Crystal & Space group & Case & experiment & Method & Remark & Result \\
\hline
Hf-Au compound HfAu$_{5}$ & C2/m & (110) surface, 14.4 Å thick film & - & DFT (r2SCAN) & - & DOS near E$_{F}$ (about ±0.2 eV) 0.376 states/eV per atom \\
BaPb3 & R-3m & (0001) surface, 14.3 Å film & - & rev-vdW-DF2 & - & DOS near E$_{F}$ (about ±0.2 eV) 0.547 states/eV per atom \\
Heusler MgNi2In & Fm-3m & (110) surface, 8.6 Å film & - & r²SCAN+rVV10 & - & DOS near E$_{F}$ (about ±0.2 eV) 0.485 states/eV per atom \\
copper platinum antimonide (CuPtSb) & Cmce & (110) surface, 9.8 Å thick film & - & HSE12s & - & DOS near E$_{F}$ (about ±0.2 eV) 0.347 states/eV per atom \\
Sc-Pd-Cu compound Sc$_{2}$PdCu$_{2}$ & P4/mbm & (100) surface, 13.7 Å thick film & - & r²SCAN+rVV10 & - & DOS near E$_{F}$ (about ±0.2 eV) 0.711 states/eV per atom \\
Ba-Au-Ga compound BaAuGa$_{2}$ & Cmcm & - & - & r²SCAN+SOC & - & DOS near E$_{F}$ (about ±0.2 eV) 0.428 states/eV per atom \\
WMo2Co2 & I4mm & (110) surface, 10.9 Å film & - & DFT (PBEsol) & doubtful & DOS near E$_{F}$ (about ±0.2 eV) 1.036 states/eV per atom; near-E$_{F}$ spin polarization -1.36 %; highest spin magnetic moment among all atomic sites 0.724 μ_B \\
Sc-Ag-Zn-Ga compound Sc$_{4}$Ag$_{2}$ZnGa & R$\bar{3}$m & - & - & DFT-LDA & - & DOS near E$_{F}$ (about ±0.2 eV) 0.970 states/eV per atom \\
yttrium platinum germanide (YPt$_{2}$Ge) & Pnma & (110) surface, 7.6 Å thick film & - & BLYP & - & DOS near E$_{F}$ (about ±0.2 eV) 0.441 states/eV per atom \\
Ti-Mo-Co compound Ti$_{3}$MoCo$_{2}$ & P4/mmm & - & - & DFT-LDA & - & DOS near E$_{F}$ (about ±0.2 eV) 0.898 states/eV per atom \\
Ba-Sr compound Ba$_{2}$Sr$_{7}$ & P$\bar{3}$m1 & - & - & TASK & - & DOS near E$_{F}$ (about ±0.2 eV) 1.318 states/eV per atom \\
manganese germanide (Mn$_{3}$Ge) & P6$_{3}$/mmc & - & ordered moment 2.5 μB (for Mn, roughly, at 100 K, by neutron diffraction, on a powder) & DFT (PBEsol) & - & DOS near E$_{F}$ (about ±0.2 eV) 1.284 states/eV per atom; near-E$_{F}$ spin polarization 51.68 %; highest spin magnetic moment among all atomic sites 1.461 μ_B \\
Co-In compound Co$_{2}$In$_{3}$ & P$\bar{3}$m1 & (0001) surface, 10.5 Å thick film & - & DFT (r2SCAN) & - & DOS near E$_{F}$ (about ±0.2 eV) 0.566 states/eV per atom; near-E$_{F}$ spin polarization -37.12 %; highest spin magnetic moment among all atomic sites 1.315 μ_B \\
Ir5Pt & Cmmm & (010) surface, 11.6 Å film & - & hybrid DFT (HSE06) & doubtful & DOS near E$_{F}$ (about ±0.2 eV) 0.959 states/eV per atom \\
Co-Pd-Ni compound CoPd$_{3}$Ni$_{4}$ & I4/mmm & (100) surface, 3.7 Å thick film & - & hybrid DFT (HSE06) & doubtful: the cells may be in different spin or electronic states, so their differences needn't come from the stated change & DOS near E$_{F}$ (about ±0.2 eV) 0.286 states/eV per atom; near-E$_{F}$ spin polarization 26.00 %; highest spin magnetic moment among all atomic sites 2.341 μ_B \\
Mn2Ga2Se5 & P-3m1 & - & - & optB86b-vdW & not the ground state & DOS near E$_{F}$ (about ±0.2 eV) 0.253 states/eV per atom; highest spin magnetic moment among all atomic sites 4.158 μ_B \\